According to PBE, TiSn3S8 (space group R-3m) has a calculated energy band gap of 0.55 eV.

According to CHGNet 0.3.0 (machine-learned potential), Pr2ZnO4 (space group I4/mmm, No. 139) has an elastic tensor component C44 of 23.21 GPa, a VRH Poisson's ratio of 0.365, a longitudinal wave velocity of the polycrystalline aggregate of 5.024 km/s, a polycrystalline transverse sound velocity of 2.318 km/s and a ΘD (elastic) of 318.1 K.

At the PBEsol level, Mg2CdZn2Se5 (space group Imm2) shows an electron effective mass of 0.13 mₑ.

At the PBEsol level, L21 MnRh2Ti shows a bulk modulus K of 207 GPa.

At the PBEsol level, TiSiO4 (space group Pmn2_1, No. 31) shows a calculated Eg (direct) of 1.630 eV.

At the PBE level, LaAlRu (space group Imma, No. 74) ((001) in-plane biaxial strain of +1.5%) shows a lattice constant a of 5.965 angstrom, a lattice parameter b of 5.998 angstrom, a lattice parameter c of 6.876 angstrom, a mass per unit volume of 7.207 g/cm3, a mean nearest-neighbour distance of 2.742 angstrom and a shortest La–neighbor distance in the first coordination shell of 2.776 angstrom.

According to LDA, Zr2WHfSi4 (space group Pm, No. 6) has an E_form of -0.70 eV atom⁻¹.

At the SevenNet-0 (machine-learned potential) level, Na2TaNbO6 (space group P4/mmm, No. 123) shows a wavenumber of the lowest-lying optical phonon at the Brillouin zone centre (negative if imaginary) of -146.3 cm⁻¹.

At the PBEsol level, ScInN2 (space group R-3m, No. 166) shows a lattice constant a of 3.249 angstrom, a lattice parameter c of 15.55 angstrom, a mass per unit volume of 6.582 g/cm3, a mean nearest-neighbour distance of 2.261 angstrom, a shortest N–neighbor distance in the first coordination shell of 2.241 angstrom and a longest center-to-vertex distance in the N coordination polyhedron of 2.319 angstrom.

According to PBE+D4, CdZnO2 (space group R3m, No. 160) ((11-20) in-plane biaxial strain of +1%) has a wavenumber of the lowest-lying optical phonon at the Brillouin zone centre (negative if imaginary) of 56.98 cm⁻¹.

At the PBE+D3(BJ) level, a two-dimensional structure of InGaS2 (remark: doubtful) shows an electron affinity χ of 4.74 eV.

At the HSE06 level, Se (space group P3_121, No. 152) ((0001) in-plane biaxial strain of +2%) shows a calculated energy band gap of 1.31 eV. Measurements on unstrained Se (hexagonal, P3121) find a band gap of 1.74 eV (300 K, direct).

According to MACE-MPA-0 (machine-learned potential), Cs2PbSnBr5Cl (space group Amm2, No. 38) has a volume per atom of 41.4 Å3/atom.

According to PBEsol, TaVS5 (space group Pm) (at 9 GPa) has a longest center-to-vertex distance in the S coordination polyhedron of 2.395 angstrom and a relative volume variation of -18.49 %.

At the PBE level, wurtzite AlAs (space group P6_3mc, No. 186) ((10-10) in-plane biaxial strain of +3.6%) shows a calculated energy band gap of 1.08 eV. In experiments on unstrained AlAs (F-43m), the band gap is 2.16 eV.

According to PBE, HfTiNi2Si4 (space group Pm, No. 6) (ε_[100] = +2%, uniaxial) has a longest center-to-vertex distance in the Hf coordination polyhedron of 3.139 angstrom and a mean lateral strain ε_lat of -0.636 %.

At the LDA level, a two-dimensional structure of GeBi2Te4 (remark: doubtful) shows an electron affinity χ of 4.97 eV.

According to PBEsol, Ta2VO6 (space group P4_2/mnm, No. 136) (ferromagnetic configuration) has a total magnetic moment per atom of 0.32 Bohr magnetons per atom.

At the MACE-MPA-0 (machine-learned potential) level, YScIn2N4 (space group R-3m) shows an E_form of -0.75 eV atom⁻¹.

At the PET-OMat-S (machine-learned potential) level, NaCsNbSe2 (space group P3m1, No. 156) shows a wavenumber of the lowest-lying optical phonon at the Brillouin zone centre (negative if imaginary) of 45.35 cm⁻¹.

According to r2SCAN, α-CsPbI3 has an E_form of -1.31 eV atom⁻¹. Experiment gives CsPbI3 (Pnma) a formation enthalpy of -538.9 kJ/mol (solution calorimetry in DMSO).

According to PBEsol, a two-dimensional structure of VWS2Se2 has a mean nearest-neighbour distance of 2.391 angstrom, a vertical height h between the lowest and highest atoms of 3.146 angstrom, a lattice constant a of 3.212 angstrom, a lattice parameter b of 5.582 angstrom and a mean distance between the vanadium site and the 6 closest atoms of 2.408 angstrom.

At the PBEsol level, Heusler MnNi2Ge (space group Fm-3m, No. 225) (ε_[001] = +3%, uniaxial) shows a mass per unit volume of 8.721 g/cm3, a mean nearest-neighbour distance of 2.475 angstrom, a shortest Ge–neighbor distance in the first coordination shell of 2.475 angstrom, a longest center-to-vertex distance in the Ge coordination polyhedron of 2.475 angstrom and a mean lateral strain ε_lat of -1.495 %.

At the PET-OMat-S (machine-learned potential) level, NiAs-type PtSb (space group P6_3/mmc, No. 194) shows a volume per atom of 21.4 Å3/atom. In the lab, it shows a volume of 20.20 Å³/atom (diffraction).